| Compound | Symmetry | System | Functional | Remark | Result | measured |
|---|---|---|---|---|---|---|
| Zr2Al3 | Fdd2 | -3% biaxial strain in the (001) plane | MS-B86bl | - | DOS near EF (about ±0.2 eV) 0.513 states/eV per atom; strain-induced change in total energy 26.31 meV/atom; mean in-plane stress σ∥ (positive = tensile) -7.825 GPa | - |
| Ni2AuIn2 | P3m1 | - | r²SCAN | - | DOS near EF (about ±0.2 eV) 0.502 states/eV per atom; Voigt–Reuss–Hill shear modulus 42.69 GPa; polycrystalline Young's modulus (Hill) 114.8 GPa; elastic tensor component C11 181.5 GPa; elastic tensor component C12 108.3 GPa; elastic tensor component C13 71.43 GPa | - |
| Au3PS4 | P-43m | - | GGA-PBEsol | - | DOS near EF (about ±0.2 eV) 0.156 states/eV per atom; Voigt–Reuss–Hill shear modulus 9.51 GPa; polycrystalline Young's modulus (Hill) 27.47 GPa; elastic tensor component C11 90.73 GPa; elastic tensor component C12 78.51 GPa; elastic tensor component C44 12.79 GPa | - |
| cesium bismuth hydride CsBiH | C2/m | - | r2SCAN50 | - | calculated band-gap energy 2.44 eV | - |
| Na2TlSbO4 | I-42m | - | SevenNet-l3i5 (machine-learned potential) | - | enthalpy of formation -1.39 eV/atom | - |
| ZrHf2N | P4/nmm | - | GGA-PBEsol | - | frequency of the lowest Γ-point optical mode (negative values denote imaginary frequencies) 62.26 cm-1 | - |
| intermetallic Ba2IrNiZn6 | R-3m | - | r²SCAN | - | length of lattice vector a 6.670 Å; lattice parameter c 16.78 Å; density 7.075 g/cc; average nearest-neighbor distance ⟨dNN⟩ 2.568 Å; shortest Ni nearest-neighbour distance 2.356 Å; maximum distance from Ni to its first-shell neighbors 2.356 Å | - |
| intermetallic RuAu5 | C2/m | - | BLYP | doubtful: it includes the strain energy of another functional's geometry | enthalpy of formation 0.28 eV/atom | - |
| NbW3Se6Te2 | P-6m2 | [1-100] axis strained by +1.6%, remaining dimensions unchanged | r2SCAN+D3(BJ) | - | DOS near EF (about ±0.4 eV) 0.252 states/eV per atom; strain-induced change in total energy 1.305 meV/atom; uniaxial stress (tension positive) 1.630 GPa | - |
| LiCd2InSe4 | I-42m | - | HSE12s | - | calculated minimum direct band gap 2.225 eV | - |
| intermetallic FeCo3Ag | Cmcm | - | PET-OMat-S (machine-learned potential) | - | atomic volume 12.4 A^3/atom | - |
| intermetallic TaZnTl2 | P4/mmm | - | optB88-vdW | doubtful: it includes the strain energy of another functional's geometry | enthalpy of formation 0.61 eV/atom | - |
| lithium silver fluoride LiAgF2 | Pmma | - | r²SCAN | - | enthalpy of formation -1.96 eV/atom | - |
| Hf2Ti3Fe | R-3m | - | MACE-MPA-0 (machine-learned potential) | - | Voigt–Reuss–Hill shear modulus 51.12 GPa; polycrystalline Young's modulus (Hill) 136.4 GPa; elastic tensor component C11 200.2 GPa; elastic tensor component C12 84.73 GPa; elastic tensor component C13 114.5 GPa; elastic tensor component C33 216.7 GPa | - |
| Zn2Al2S2Se3 | P-3m1 | - | r2SCAN+D3(BJ) | - | enthalpy of formation -0.92 eV/atom | - |
| Ag2CdSiS2Se2 | C2 | biaxially strained by +1.6% in the (001) plane, cell otherwise fixed | mBJ | - | electron effective mass m* 0.25 m₀ | - |
| zinc telluride ZnTe | Pnma | - | PBE0 | - | calculated band-gap energy 2.87 eV | ZnTe (F-43m): band gap 2.39 eV (2 K) |
| Fe4C2AsSe | P-6m2 | - | PBEsol+DMFT | - | largest paramagnetic-state d-shell local moment at long times 0.863 Bohr magnetons; max. instantaneous d moment 1.928 Bohr magnetons; quasiparticle mass renormalisation 1.922 | - |
| Ca2V3O8 | C2/m | - | GGA-PBEsol | doubtful | atomic volume 11.5 A^3/atom | - |
| BaInSiF | P4/nmm | - | SCAN+rVV10 | - | enthalpy of formation -1.74 eV/atom | - |
| Ba2CN2H2 | P-3m1 | - | HSE | - | atomic volume 20.5 A^3/atom | - |
| AuS2Cl | C222_1 | [100] axis strained uniaxially by -0.5% | DD-r2SCANH | - | onset energy of strong light absorption (abs. coeff. 10/μm) 2.272 eV; 589 nm reflectivity 32.75 %; index of refraction at 589 nm 3.671; imaginary refractive index (589 nm) 0.122; index of refraction at 193 nm 2.186; imaginary refractive index (193 nm) 0.984 | - |
| LaMnNP | P4/nmm | - | LDA | doubtful | elastic tensor component C44 91.33 GPa; magnetocrystalline anisotropy energy (positive for an easy axis) 0.004 meV/atom; MCA energy density (+ easy axis, − easy plane) 0.042 MJ/m³; orbital magnetic moment of the most magnetic element -0.001 Bohr magnetons; νH 0.283; speed of sound (longitudinal, polycrystalline) 6.657 km/s | - |
| scandium titanium nitride Sc2TiN3 | Cmmm | - | r2SCAN+SOC | - | enthalpy of formation -2.09 eV/atom | - |
| intermetallic MnTaNb | P3m1 | - | MS1 | - | enthalpy of formation 0.09 eV/atom | - |
| In2BAl2P5 | I-4m2 | - | r2SCAN+SOC | - | enthalpy of formation -0.33 eV/atom | - |
| Mn4AuC2As | P-6m2 | - | BEEF-vdW | - | net magnetic moment μ 1.07 μ_B/atom | - |
| Na2ZnSiSe4 | I-4 | at 2 GPa | GGA-PBEsol | - | length of lattice vector a 6.700 Å; lattice parameter c 8.309 Å; density 4.054 g/cc; average nearest-neighbor distance ⟨dNN⟩ 2.441 Å | - |
| Ti2VMoC4 | C2/m | - | r²SCAN | - | enthalpy of formation -0.71 eV/atom | - |
| Ni3Pd3Sn2 | P21/m | +4.5% shear strain between [001] and [010] | r²SCAN | - | average nearest-neighbor distance ⟨dNN⟩ 2.578 Å; shortest Sn nearest-neighbour distance 2.528 Å; maximum distance from Sn to its first-shell neighbors 3.228 Å | - |
| Ti3S3Se2Te | P3m1 | in the Mo3S3Se2Te lattice | PBEsol+DMFT | - | largest paramagnetic-state d-shell local moment at long times 0.260 Bohr magnetons; max. instantaneous d moment 1.571 Bohr magnetons; quasiparticle mass renormalisation 1.136 | - |
| sodium molybdenum indium fluoride NaMoIn2F6 | I4/mmm | - | GGA-PBEsol | - | net magnetic moment μ 0.30 μ_B/atom | - |